crystal  symmetry  system  theory  average volume per atom [Å^3/atom]  measured
MoCaPb$_{2}$O$_{6}$  Fm-3m  -  GGA-PBE  14.5  -
perovskite MnRbF$_{3}$  Pm-3m  -  SevenNet-0 (machine-learned potential)  16.1  -
Ti2NbVS8  Pmmm  -  SevenNet-0 (machine-learned potential)  19.5  -
Ge$_{5}$Si  P3m1  -  SevenNet-l3i5 (machine-learned potential)  23.1  -
MnNiP  P-62m  +3% biaxial strain in the (0001) plane  TPSS  11.4  -
Al$_{2}$ScYN$_{4}$  Pmm2  -2.25% biaxial strain in the (100) plane  GGA-PBE  10.6  -
ZnSnSe$_{2}$  P-6m2  -  rev-vdW-DF2  30.6  -
Li$_{2}$O  Pn-3m  -  r²SCAN  11.9  Li2O (Fm-3m): volume 8.26 Å³/atom (diffraction)